Simulation summary

According to HSE06+D3(BJ), As$_{2}$S$_{7}$ in P$\bar{1}$ has a computed smallest direct gap of 2.127 eV.
At the DFT-PBEsol level, Pb3Cd2Se5 in R-3m (-1% uniaxial strain along [11-20]) (remark: doubtful: the gap is so narrow that the bands may be inverted) shows a hole mass (harmonic mean over directions) of 0.230 m_e.
At the DFT (r2SCAN) level, A15 SnNb$_{3}$ in Pm$\bar{3}$n (-1% (110) biaxial strain) shows a volume of 18.6 Å³/atom. Experimentally, unstrained SnNb3 (Pm-3n) has a volume of 18.49 Å³/atom (diffraction).
At the mTASK level, NiPt$_{2}$Lu in P4/mmm shows a net magnetic moment of 0.13 μB/atom.
At the DFT (LDA) level, fluorite-type Al$_{2}$Pt shows a volume of 17.0 Å³/atom. Measurements on it find a volume of 17.20 Å³/atom (diffraction).
At the GW (G0W0@r2SCAN) level, Al$_{5}$As$_{4}$P in I$\bar{4}$ shows a computed smallest direct gap of 2.737 eV.
According to EAM (force field), AgAu$_{6}$Ti in C2/m has a shear modulus (Hill average) of 27.98 GPa, a Young's modulus (Hill average) of 78.97 GPa, a Poisson's ratio (Hill average) of 0.411, a longitudinal speed of sound in a polycrystal of 3.386 km/s, a transverse speed of sound in a polycrystal of 1.315 km/s and an elastic Debye temperature of 172.1 K.
According to DFT (r2SCAN), coesite (SiO2) in C2/c (+2% biaxial strain in the (100) plane) has a hole mass (harmonic mean over directions) of 3.134 m_e, a median energy of the optical transitions of 14.25 eV, an energy relative to the unstrained cell of 5.624 meV/atom and a mean in-plane stress, positive in tension of 4.172 GPa.
According to rVV10, HfNbSeTe3 in Pm has a bulk modulus of 33 GPa.
According to DFT (LDA), Hf3Te2Se in C2/m has a computed band gap of 0.00 eV.
According to r2SCAN+rVV10, MoMnS$_{4}$Cl in P4/nmm has a bulk modulus of 29 GPa.
At the PET-OMat-S (machine-learned potential) level, ZnPtVLi in F$\bar{4}$3m shows a formation energy of -0.39 eV/atom.
At the DFT (r2SCAN) level, Rh$_{2}$RuHf$_{3}$ in P4/mmm (external pressure of 12 GPa) shows a lattice constant a of 3.212 Å, a lattice constant c of 9.370 Å, a density of 14.47 g/cm³, a mean distance to the nearest neighbour of 2.753 Å, a shortest distance from Ru to its first shell of neighbours of 2.757 Å and a longest distance from Ru to its first shell of neighbours of 2.757 Å.
According to DFT-PBEsol, V2NbGa2 in P4/mbm (-2.4% uniaxial strain along [110]) has a density of states within about 0.2 eV of the Fermi level of 0.497 states/eV per atom, an energy relative to the unstrained cell of 6.530 meV/atom and a uniaxial stress, positive in tension of -6.100 GPa.
According to DFT-PBEsol, MoNi2Ag in P4/mmm (on the lattice of MoNi2Zn) has a density of states within about 0.2 eV of the Fermi level of 0.622 states/eV per atom and a mean Fermi velocity of 4.735 10⁵ m/s.
According to r2SCAN+rVV10, Co3CuSe4S4 in C2/m has a mean distance from the Cu site to its 6 nearest neighbours of 2.388 Å.